Calculated properties

We ran DFT-r2SCAN on tetragonal NbAl₄ (I4/m, No. 87) and found that its formation enthalpy is -0.26 eV atom⁻¹.

We ran DFT-r2SCAN on CuBe3AlO5 (R3m) and found that its formation enthalpy is -2.70 eV atom⁻¹.

We ran DFT-r2SCAN on orthorhombic MoReOsB₆ (Ama2, No. 40) and found that its formation enthalpy is -0.40 eV atom⁻¹.

When monoclinic NiPt₃Si₄ (P2₁/m, No. 11) is calculated with DFT-r2SCAN, the formation enthalpy is -0.63 eV atom⁻¹.

We ran DFT-r2SCAN on monoclinic LiAlSi₂N₄ (Pc, No. 7) and found that its formation enthalpy is -1.40 eV atom⁻¹.

We ran HSEsol on orthorhombic LaMg₃Sb₃ (Pnma, No. 62) and found that its formation enthalpy is -0.76 eV atom⁻¹.

We ran DFT-r2SCAN on orthorhombic Ni₂SnAs (Pmmn, No. 59) and found that its formation enthalpy is -0.28 eV atom⁻¹.

We ran DFT-r2SCAN on tetragonal ordered Mg₀.₅Zn₀.₅Te (I-42d, No. 122) and found that its formation enthalpy is -0.80 eV atom⁻¹.

When orthorhombic ordered SnTe₀.₅Se₀.₅ (Pmc2₁, No. 26) is calculated with r²SCAN+rVV10, the formation enthalpy is -0.36 eV atom⁻¹.

We ran DFT-r2SCAN on FeSi2 (Cmce) and found that its formation enthalpy is -0.28 eV atom⁻¹. Experiment gives FeSi2 (Cmce) a formation enthalpy of -81.17 kJ/mol.

When orthorhombic CaNbO₂N (Pmc2₁, No. 26) is calculated with DFT-r2SCAN, the formation enthalpy is -2.54 eV atom⁻¹.

When cubic Ni₇O₈ (Fm-3m, No. 225) is calculated with r²SCAN+U, the formation enthalpy is -1.17 eV atom⁻¹.

When hexagonal Na₅Ge₃ (P6₃/mcm, No. 193) is calculated with DFT-r2SCAN, the formation enthalpy is 0.02 eV atom⁻¹.

When tetragonal CaSm₂Se₄ (I-42d, No. 122) is calculated with HSEsol, the formation enthalpy is -2.20 eV atom⁻¹.

When δ-WN (P-6m2) (no spin) is calculated with DFT-r2SCAN, the formation enthalpy is -0.15 eV atom⁻¹. Experiment gives WN (δ, WC-type, P-6m2) a formation enthalpy of -24.5 kJ/mol (298 K).

We ran r²SCAN+rVV10 on orthorhombic Rb₂SnCl₂F₂ (Pnma, No. 62) and found that its formation enthalpy is -2.34 eV atom⁻¹.

We ran r²SCAN+rVV10 on NbS3-I (P-1) and found that its formation enthalpy is -0.95 eV atom⁻¹.

We ran r²SCAN+rVV10 on monoclinic B₃N₃H₂ (P2₁/m, No. 11) and found that its formation enthalpy is -0.98 eV atom⁻¹.

When 2H-LiNbSe₂ is calculated with DFT-HSE06, the formation enthalpy is -1.25 eV atom⁻¹.

We ran r²SCAN+U on monoclinic Tl₂PbVO₄ (P2₁/m, No. 11) and found that its formation enthalpy is -1.57 eV atom⁻¹.

We ran r²SCAN+rVV10 on tetragonal Al₂Ge₇Se (I-4m2, No. 119) and found that its formation enthalpy is -0.14 eV atom⁻¹.

When rhombohedral Bi₃Ir₈Sb₅Se₆S₂ (R3, No. 146) is calculated with DFT-r2SCAN, the formation enthalpy is -0.45 eV atom⁻¹.

We ran r²SCAN+U on orthorhombic MoPO₄ (Cmcm, No. 63) and found that its formation enthalpy is -2.34 eV atom⁻¹.

When ZnGeAs2 (Pbam) is calculated with r²SCAN+rVV10, the formation enthalpy is -0.14 eV atom⁻¹. When ZnGeAs2 (I-42d) is measured, the formation enthalpy is -73.2 kJ/mol, or -0.19 eV/atom.

When VO₂(M) is calculated with r²SCAN+U, the formation enthalpy is -2.46 eV atom⁻¹. As measured, it has a formation enthalpy of -1427.2 kJ/mol for V2O4 (alpha, 298 K).

We ran r²SCAN+U on triclinic Ni₂Te₃O₈ (P1, No. 1) and found that its formation enthalpy is -1.10 eV atom⁻¹.

We ran r²SCAN+rVV10 on V2O5 (C2/m) and found that its formation enthalpy is -2.49 eV atom⁻¹. When V2O5 (Pmmn) is measured, the formation enthalpy is -2.296 eV/atom (powder, 298 K, standard enthalpy quoted from the CRC Handbook).

When RbBa2SiO4F (I4/mcm) is calculated with HSEsol, the formation enthalpy is -3.05 eV atom⁻¹.

We ran DFT-PBEsol on CuNb3O8 (P-1) and found that its formation enthalpy is -2.40 eV atom⁻¹.

We ran DFT-HSE06 on orthorhombic ordered Sr₀.₅Ca₀.₅MnBiH (Pmma, No. 51) and found that its formation enthalpy is -0.58 eV atom⁻¹.

When tetragonal LiAl₄ (I4/m, No. 87) is calculated with DFT-r2SCAN, the formation enthalpy is -0.04 eV atom⁻¹.

When trigonal Po₂Te₃ (P3₁21, No. 152) is calculated with r²SCAN+rVV10, the formation enthalpy is -0.02 eV atom⁻¹.